Crystal; Symmetry; Case; Method; Remark; V/N [Å3/atom]; lab value
HfSnO3; R3m, #160; starting from the R3c structure; rSCAN; -; 14.3; -
AlSc2N3; I4/mmm, #139; -; DFT-PBEsol; -; 10.4; -
Co6NbTi; P4/mmm, #123; -; SevenNet-0 (machine-learned potential); -; 11.8; -
ZnK4Sb2; R-3m, #166; -; DFT-PBEsol; -; 41.6; -
orthorhombic Ni2BaP4; -; -; DFT-r2SCAN; -; 17.5; -
Ti5Te; Cmmm; at 12 GPa; DFT-PBEsol; -; 15.6; -
Y4Se3STe2; C2; -; DFT-PBEsol; -; 30.4; -
CuMo5; P4/mmm, #123; -; r2SCAN+SOC; -; 15.0; -
CuF3 (copper(III) fluoride); R-3c, #167; biaxially strained by +1.2% in the (10-10) plane; PET-OMAD-S+D3(BJ) (machine-learned potential); -; 11.7; -
Pt3SiGe4; R3m, #160; -; DFT-HSE06; -; 19.4; -
InSc5N6; Pmmm, #47; -; DFT-HSE06; -; 11.5; -
BaSnO3 (barium stannate); R-3, #148; -; rigid-ion Morse (force field); -; 16.2; BaSnO3 (Pm-3m): volume = 13.87 Å³/atom (diffraction)
PbThCs2SeS3; Pm, #6; -; r2SCAN+SOC; -; 33.2; -
AlInBaGe2; P3m1, #156; -; r2SCAN-L; -; 26.7; -
Al2GaN3; I-4m2, #119; [100] axis strained uniaxially by +0.8%; PET-OMat-S (machine-learned potential); -; 11.1; -
orthorhombic OsB2; Pmmn; -; DFT-HSE06; -; 9.0; volume = 9.18 Å³/atom (diffraction)
Ni3Nb2Mg; P4/mmm, #123; biaxially strained by +0.8% in the (001) plane; DFT-PBEsol; -; 13.8; -
wolframite InTaO4; P2/c; -; PET-MAD-S 1.6 (machine-learned potential); -; 12.0; volume = 11.98 Å³/atom (diffraction)
ordered W0.5Mo0.5Si0.5Ge1.5; Cm, #8; [100] axis strained uniaxially by -0.5%; HSEsol; -; 14.2; -
CdKSbCl6; P312, #149; -; DFT-PBEsol; -; 30.5; -
Fe2Si (diiron silicide); P-3m1, #164; biaxially strained by -0.5% in the (0001) plane; HISS; doubtful; 11.8; -
CuRhTi; C2/c, #15; biaxially strained by +1.5% in the (010) plane; DFT-r2SCAN; -; 14.1; -
W2Ni; I4/mcm; -; DFT-PBEsol; -; 13.9; -
AuPtMg2Sb2; P-4m2, #115; -; DFT-r2SCAN; -; 21.6; -
CuIr2Ba; R3m, #160; biaxially strained by -3.6% in the (0001) plane; DFT-HSE06; -; 21.4; -
CdZnSSe; Pmm2; -; DFT-PBEsol; -; 23.4; -
AuCuCs2Cl6; I4/mmm, #139; -; MACE-MPA-0 (machine-learned potential); -; 30.5; -
Zn2Pt2Ba; I4/mmm, #139; under an applied pressure of 3 GPa; DFT-r2SCAN; -; 20.3; -
Ru7Ti; Cmm2, #35; -; DFT-r2SCAN; -; 13.7; -
MoNbTiSi; P4mm, #99; -; DFT-r2SCAN; -; 15.7; -
ZnRh2Ba2; R-3m, #166; biaxially strained by -0.8% in the (0001) plane; DFT-r2SCAN; -; 32.7; -
Ga2Ba3O6; I4/mmm, #139; -; DFT-HSE06; -; 15.4; -